Simulation summary

Compound, Symmetry, Case, Method, Remark, Result, experimental value
Mg₆Rh₂Pt, P3̄m1, (0001) in-plane biaxial strain of +2%, PBEsol, doubtful: two programs disagree under PBEsol, RI at 193 nm 0.949, -
GdScCu₄, Pmna, -, PBEsol, -, formation enthalpy -0.21 eV per atom, -
pyrite-type platinum pernitride, -, "-1.5% (111) biaxial strain, out-of-plane dimension fixed", HSE06, -, average nearest-neighbor distance 1.620 Å; distance from nitrogen to the closest atom in its first coordination shell 1.409 Å; largest N–ligand distance in the first coordination shell 1.411 Å, -
Hf₂TaPtS₈, P3m1, -, optB88-vdW, -, average DOS within approximately ±0.4 eV of the Fermi level 0.224 states/eV per atom, -
W₂AuSe₄, Fd3̄m, -, PBEsol, without LO-TO splitting, ω_max(Γ) 267 1/cm, -
In3AlSb4, Amm2, -, PBEsol, -, volume 33.2 Å^3/atom, -
CsMg2Cd2As3, Pmmm, -, r2SCAN, -, volume 27.5 Å^3/atom, -
NbIrCu4, F-43m, -, PET-OMat-S (machine-learned potential), without LO-TO splitting, ω_max(Γ) 380 1/cm, -
Ti₆TeS, Amm2, "Amm2-type order, 67% pairs of dissimilar atoms", r2SCAN, -, volume 16.8 Å^3/atom, -
Sc₂PbSb, Cmcm, -, PBEsol, without LO-TO splitting, ω_max(Γ) 229 1/cm, -
Ta₂Pt, I4/mcm, -, PET-OMat-S (machine-learned potential), -, Voigt–Reuss–Hill shear modulus 96.01 GPa; VRH Young's modulus 252.7 GPa; elastic modulus C11 355.3 GPa; elastic modulus C12 199.0 GPa; elastic modulus C13 110.8 GPa; elastic modulus C33 510.5 GPa, -
Ti₅Al, P6̄2m, -, PBEsol, -, average DOS within approximately ±0.2 eV of the Fermi level 0.870 states/eV per atom, -
tin(II) telluride, Pnma, (100) in-plane biaxial strain of +1.6%, r2SCAN+rVV10, -, E(ε) − E(0) 3.484 meV/atom; mean in-plane stress (negative in compression) 1.049 GPa, -
Hf₂CBi, P6₃/mmc, -, vdW-DF-cx, -, volume 17.8 Å^3/atom, -
Bi₂SbGaS₆, R3m, -, r2SCAN+D3(BJ)-ATM, -, volume 23.9 Å^3/atom, -
cubic PbVO3, Pm-3m, -, HSE06, -, volume 11.5 Å^3/atom, "PbVO3 (P4mm): volume 13.53 Å³/atom (300 K, diffraction)"
W₂Ru₅Al, Amm2, in the W₂Ru₅Co lattice, HSE06, -, average DOS within approximately ±0.2 eV of the Fermi level 0.498 states/eV per atom, -
Pt₂NiAg₃, C2/m, in the Pt₂NiCu₃ lattice, EAM (force field), -, bulk modulus B_0 379 GPa, -
SrTe3, P-421m, at 1 GPa, LDA, -, volume 29.7 Å^3/atom, -
Zr3As4, I-43d, -2.4% uniaxial strain along [001], SevenNet-0 (machine-learned potential), -, volume 19.6 Å^3/atom, -
BaMgNH, P63mc, -, PET-MAD-S 1.6 (machine-learned potential), -, Voigt–Reuss–Hill shear modulus 35.10 GPa; VRH Young's modulus 85.68 GPa; elastic modulus C11 98.57 GPa; elastic modulus C12 32.38 GPa; elastic modulus C13 30.29 GPa; elastic modulus C33 79.57 GPa, -
MgIn₂HfO₆, R3̄, -, SevenNet-l3i5 (machine-learned potential), without LO-TO splitting, ω_max(Γ) 660 1/cm, -
PbCd₂HgSe₄, C2, -, r2SCAN, -, ΔE vs. I4̄2m order 1.129 meV/atom, -
VFeGaC, P6₃mc, -, r2SCAN+rVV10, -, formation enthalpy -0.26 eV per atom, -